PET-MAD-S 1.6 (machine-learned potential) predicts that Cu₆Hf₂TiAs₆ [P3̄1m, trigonal] has an elastic constant C44 of 46.45 GPa, a Poisson's ratio (Hill average) of 0.295, a longitudinal speed of sound in a polycrystal of 4.703 km/s, a transverse speed of sound in a polycrystal of 2.534 km/s and an elastic Debye temperature of 330.4 K.

DFT-PBEsol predicts that Ta₂Zn [Fmmm, orthorhombic] has a reflectance at 589 nm of 54.58 %, a refractive index at 589 nm of 3.010, an extinction coefficient at 589 nm of 3.229, a refractive index at 193 nm of 1.563 and an extinction coefficient at 193 nm of 2.592.

MEAM (force field) predicts that MnFeCoNi [R3m, rhombohedral] (remark: without LO-TO splitting) has a top optical phonon of 276 cm-1.

r2SCAN+rVV10 predicts that HfZrCo₂B₆ [C2/m, monoclinic] (on the lattice of HfTiCo2B6) has a density of states within about 0.4 eV of the Fermi level of 0.195 states/eV per atom.

PET-OMat-S (machine-learned potential) predicts that AgSi₂AsP₂ [Cc, monoclinic] has a shear modulus (Hill average) of 33.88 GPa, a Young's modulus (Hill average) of 88.01 GPa, a Poisson's ratio (Hill average) of 0.299, a longitudinal speed of sound in a polycrystal of 5.431 km/s, a transverse speed of sound in a polycrystal of 2.909 km/s and an elastic Debye temperature of 351.7 K.

DFT-PBEsol gives hexagonal close-packed nickel (+1.5% uniaxial strain along [0001]) a mean transverse strain of -0.384 %.

r2SCAN+D3(BJ) gives C₇H₇NO₂S₄ [P2₁/c, monoclinic] (at 3 GPa) a volume of 10.4 Å³/atom. Measurements on C7H7NO2S4 (P21/c) at ambient pressure find a volume of 11.97 Å³/atom (100 K, diffraction).

DFT-PBEsol predicts that WMo₄Ge₃ [I4/mcm, tetragonal] has a volume of 14.9 Å³/atom.